NiSnO3 in R-3
functional: DFT-r2SCAN
lowest optical phonon frequency at Γ (imaginary shown as negative): 148.3 cm^-1

MoTaCN in P31m
functional: SOGGA
remark: doubtful: it includes the strain energy of another functional's geometry
formation energy: -0.60 eV atom⁻¹

MnGa4 in Im-3m, +2% (111) biaxial strain, out-of-plane dimension fixed
functional: rVV10
net spin moment: 0.00 μB per atom

FeSi in Pm-3m, at 6 GPa
functional: PET-OMAD-S (machine-learned potential)
Voigt–Reuss–Hill shear modulus: 138.5 GPa
isotropic Young's modulus in the Voigt–Reuss–Hill (VRH) scheme: 354.7 GPa
C11: 424.3 GPa
C12: 191.9 GPa
C44: 155.7 GPa
Hill-averaged Poisson ratio: 0.281
measured: FeSi (P213) at ambient pressure: shear modulus = 116.5 GPa (ultrasonic interferometry with synchrotron X-rays), Young's modulus = 312 GPa (polycrystal, 273 K, flexural resonance)

Bi3FeO in Pm-3m
functional: DFT (LDA)
remark: not the ground state
V/N: 21.7 Å^3/atom

hexagonal InFeO3 in P63/mmc, pressure: 6 GPa
functional: DFT-HSE06
remark: not the ground state
net spin moment: 1.00 μB per atom

Sr4As2ClBr in P2/m, -1% biaxial strain in the (100) plane
functional: DFT-PBEsol
elastic strain energy: 1.296 meV per atom
average of the two in-plane principal stresses (tension taken as positive): -0.676 GPa

In2Al5Sb4As3 in R3m, pressure: 1 GPa
functional: PET-OMAD-S+D3(BJ) (machine-learned potential)
lowest optical phonon frequency at Γ (imaginary shown as negative): 24.42 cm^-1